Calculated properties

When hexagonal WC (space group P-6m2) (-0.5% biaxial strain in the (0001) plane) is calculated with PBE, the DOS within ~0.2 eV of E_F is 0.140 states/eV per atom, the strain energy is 1.475 meV per atom and the average in-plane stress (tensile positive) is -4.432 GPa.
When ordered Zr0.5Ti0.5Si2 (space group Amm2, #38) is calculated with PBEsol, the DOS within ~0.2 eV of E_F is 0.231 states/eV per atom.
We ran PBE+D3(BJ) on Sb4As3I3 (space group Cm, #8) (under uniaxial strain of +1.5% in the [001] direction) and found that its DOS within ~0.2 eV of E_F is 0.165 states/eV per atom, its strain energy is 0.731 meV per atom and its σ_uniaxial (tensile > 0) is 0.488 GPa.
When zinc-blende Sn0.5Ge0.5 is calculated with PBEsol, the DOS within ~0.2 eV of E_F is 0.046 states/eV per atom, the polycrystalline shear modulus in the Voigt-Reuss-Hill approximation is 30.85 GPa, the Hill-averaged Young's modulus is 77.40 GPa, the energy per atom referenced to the P3m1 structure is -49.85 meV per atom, the Poisson's ratio (Voigt–Reuss–Hill average) is 0.254 and the Vickers hardness (empirical model) is 4.658 GPa.
When Cr3Si-type PtMo3 (under uniaxial strain of -1.6% in the [111] direction) is calculated with WC, the DOS within ~0.2 eV of E_F is 1.000 states/eV per atom.
When CuCo5 (space group P-6m2, #187) (ε_biax = -3% in the (0001) plane) is calculated with PBE, the DOS within ~0.2 eV of E_F is 0.885 states/eV per atom, the spin polarization near the Fermi level is -64.46 %, the largest atomic spin magnetic moment is 1.591 μ_B, the strain energy is 29.84 meV per atom and the average in-plane stress (tensile positive) is -15.44 GPa.
We ran PBEsol on Mo3MnP4 (space group P-6m2, #187) (external pressure of 7.5 GPa) and found that its DOS within ~0.2 eV of E_F is 0.469 states/eV per atom and its largest atomic spin magnetic moment is 0.001 μ_B.
We ran PBEsol on CeB2C2 (space group P4/mbm) and found that its DOS within ~0.2 eV of E_F is 0.862 states/eV per atom and its largest atomic spin magnetic moment is 0.000 μ_B. In experiments on CeB2C2 (P4/mbm), the ordered moment is 1.5 μB (for Ce, 4.7 K, neutron powder diffraction).